Simulation summary

Calculations on AlNi (#12) (under biaxial strain of -1.5% in the (001) plane) with MEAM (force field) (remark: doubtful: it relaxed to a cell whose proportions differ from the given one's by over 8%) yield a volume of 12.8 Å^3/atom. Measurements on unstrained AlNi (Pm-3m) find a volume of 11.96 Å³/atom (diffraction).